Calculated properties

RS-DDH predicts that hexagonal LiIO3 (at 5 GPa) has a calculated VBM–CBM gap of 5.5 eV. In experiments on LiIO3 (P63) at ambient pressure, the band gap is 4.0 eV (298 K). HSE06 hybrid DFT gives the yttrium scandium sulfide Y3ScS8 [P1] a calculated VBM–CBM gap of 2.7 eV. DFT (PBEsol) predicts that the zirconium silicide ZrSi2 [I4/mmm] has a calculated VBM–CBM gap of 0.0 eV. In experiments on ZrSi2 (phase not stated), the band gap is 0 eV (metallic, no gap). BEEF-vdW gives Ta2V3Mn intermetallic [R-3m] a calculated VBM–CBM gap of 0.0 eV. DFT (PBEsol) gives SrY2F8 [C2/m] (-1.5% uniaxial strain along [001], other dimensions held) a calculated VBM–CBM gap of 7.2 eV. PBE0 gives Ba2AgAs [Fm-3m] a calculated VBM–CBM gap of 1.0 eV. evGW@r2SCAN predicts that BiS2 [P-1] has a calculated VBM–CBM gap of 1.9 eV. Experiment gives BiS2 (C2/m) an optical gap of 1.1 eV (at an unstated temperature, by UV-Vis-NIR spectroscopy). PBEsol+SOC predicts that Hf3CuZn2 intermetallic [P4/mmm] has a calculated VBM–CBM gap of 0.0 eV. PBEsol+DMFT predicts that Mn2CoAl [F-43m] (+1.5% biaxial strain in the (110) plane) has a calculated VBM–CBM gap of 0.0 eV. WC+SOC predicts that TiCuPt intermetallic [P6_3/mmc] (on the lattice of TiIrPt) has a calculated VBM–CBM gap of 0.0 eV. HSE06 hybrid DFT predicts that rhombohedral Bi [R-3m] (-1.5% uniaxial strain along [1-100]) has a calculated VBM–CBM gap of 0.0 eV. In experiments on unstrained Bi (R-3m), the smallest direct gap is 0.01 eV (0 K, L-point gap of a semimetal, indirect band overlap). r2SCAN meta-GGA predicts that SbGa4PAs4 [R3m] (at 2 GPa) has a calculated VBM–CBM gap of 0.0 eV.